With DFT-PBE, we obtain for a (110) surface slab of Mg₂Li₃ (~9 Å thick, outermost Li replaced by Sc) an average DOS within approximately ±0.2 eV of the Fermi level of 1.016 states/eV per atom.
Calculations on an atomically thin sheet of tungstenite (WS₂) (P6₃/mmc) (1L) with PBE0@PBE yield a valence band maximum below the vacuum level of 6.28 eV. Measurements on WS2 (R3m) find an ionisation energy of 5.74 eV (film, 1 layer).
With optB86b-vdW, we obtain for PdFeSi₂(001) (P2₁) (9.3 Å thick film) (remark: doubtful) a work function Φ of 4.85 eV.
Calculations on TiHfMgO₅(001) (C2/m) (10.1 Å thick film) with DFT-r2SCAN yield a valence band maximum below the vacuum level of 5.91 eV.
With PET-OMat-S (machine-learned potential), we obtain for MnP-type PtSi(010) (5.5 Å thick film) a surface energy σ of 1.37 J/m2.
With DFT-PBEsol, we obtain for a P-on-N substitution (site 1 of 3) in Ti₆CN₅ (P1̄) (1 in every 10 substituted) an average DOS within approximately ±0.4 eV of the Fermi level of 0.395 states/eV per atom.
Calculations on Cs₂O(112̄0) (R3̄m) (8.5 Å thick film) with DFT-PBE yield a surface energy σ of 0.12 J/m2.
With DFT-r2SCAN, we obtain for Sn₂PbAu₂Mg(112̄0) (R3m) (4.6 Å thick film) (remark: doubtful: it includes the strain energy of another functional's geometry) a surface energy σ of 0.60 J/m2.
Calculations on 3C-SiC (F4̄3m) with DFT-r2SCAN yield a theoretical max. energy gap near E_F of 1.747 eV and a theoretical occupied-unoccupied gap of 1.747 eV. As measured, it has a band gap of 2.4 eV (3C, indirect, low temperature).
Calculations on an As-on-S substitution in rhombohedral Cr₂S₃ (R3̄) (1 in every 18 substituted) with PET-OMat-S (machine-learned potential) yield a ΔE_sub of 1.46 eV.
Calculations on an atomically thin sheet of SnSSe (Cm) (thickness of 2 layers) with DFT-HSE06 yield a theoretical E_g (direct) of 1.517 eV.
With r2SCAN+rVV10, we obtain for a sheet of 3R-MoS2 (R3m) (5 layers) (remark: doubtful) an electron affinity (EA) of 4.64 eV. Measurements on MoS2 (P63/mmc) find an electron affinity of 4 eV.
With HSEsol, we obtain for an I-on-Te substitution (site 2 of 3) in a sheet of Bi₂Sb₂Se₃Te₃ (1 in every 6 substituted) a theoretical max. energy gap near E_F of 0.852 eV and a theoretical occupied-unoccupied gap of 0.000 eV.
With DFT-PBE, we obtain for a Sn-on-Al substitution in AlN (1 in every 24 substituted) (remark: doubtful: it includes the strain energy of another functional's geometry) a ΔE_sub of 5.53 eV.
With DFT-PBE, we obtain for In4AlP2As3 (R3m) an a of 4.241 Å, a c lattice constant of 52.12 Å, a density of 4.744 g/cm3, a mean nearest-neighbor separation of 2.572 Å and a minimum atomic pair distance r_min of 2.474 Å.
With PET-MAD-S 1.6+D3(BJ) (machine-learned potential), we obtain for Nb₂Br₇Cl (Cm) a formation energy of -1.31 eV per atom.
With GLLB-SC, we obtain for Cd₂ZnMgF₈ (Immm) (remark: doubtful) a hole effective mass m_h* harmonically averaged over directions of 2.468 m_0.
With DFT-PBE, we obtain for a Si-on-Al substitution in AlInSb₂ (P3m1) (doped at 1 in 9, biaxially strained by -1.2% in the (0001) plane) an a of 4.477 Å, a c lattice constant of 7.510 Å, a mean distance between the dopant and its 4 nearest neighbours of 2.690 Å and a ΔV_atom/V_atom of 0.099 %.
With HSE06@PBE, we obtain for MgCd4ZnS6 (P3m1) a theoretical max. energy gap near E_F of 2.325 eV and a theoretical occupied-unoccupied gap of 2.325 eV.
Calculations on Ni₂LuB₂C (I4/mmm) with DFT-PBE yield an average volume per atom of 10.6 Å^3/atom.
With DFT-PBEsol, we obtain for Fe substituting for In (site 2 of 5) in In5N2As3 (Cm) (1 in 15) an average DOS within approximately ±0.4 eV of the Fermi level of 0.244 states/eV per atom, a spin polarization ratio near the Fermi energy of -30.35 %, a net spin magnetization integrated over the cell of 4.159 μB and a max. atomic spin moment m_s of 3.143 μB.
Calculations on a neutral Zn-on-Ga antisite defect in Ga₄ZnCdO₈ (F4̄3m) (28-atom cell, chemical potentials of the pure elements) with MACE-MPA-0 (machine-learned potential) yield a ΔE_f of 2.35 eV.
Calculations on NbHf₄C₃N₂ (Imm2) with DFT-r2SCAN yield an average DOS within approximately ±0.2 eV of the Fermi level of 0.247 states/eV per atom.
With PW91+U, we obtain for VNbO4 (P-421m) a net spin moment of 0.33 μ_B/atom.
Calculations on a Ge-on-In substitution in SnInAg₆ (Pmm2) (1 in every 4 substituted) with DFT-PBE yield a ΔE_sub of 0.19 eV.
With SevenNet-l3i5 (machine-learned potential), we obtain for a S-on-O substitution (site 2 of 2) in SiO₂ (P6₃22) (1 in every 24 substituted) a ΔE_sub of 4.29 eV.
Calculations on an As-on-Se substitution in BiSbSeTe₂ (R3m) (1 in every 7 substituted) with PBE+D3(BJ) yield an a of 4.225 Å, a c lattice constant of 29.54 Å, a mean distance between the dopant and its 6 nearest neighbours of 2.963 Å and a ΔV_atom/V_atom of -0.842 %.
Calculations on the (100) surface of Ba2Sb (I4/mmm) (7.9 Å film) with DFT-PBE yield an average DOS within approximately ±0.2 eV of the Fermi level of 0.812 states/eV per atom.
Calculations on Sb₄Se₅S (Cm) with PBE+D3(BJ) yield a formation energy of -0.28 eV per atom.
With DFT-PBE, we obtain for L12 AuAg₃ (Pm3̄m) an average volume per atom of 17.8 Å^3/atom.
Calculations on ZnTl₂GeSe₄ (I4̄2m) with DFT-PBEsol yield an a of 7.925 Å and a c lattice constant of 6.386 Å.
With PET-OMat-S (machine-learned potential), we obtain for Al₄As₂PSb (Cm) an average volume per atom of 24.4 Å^3/atom.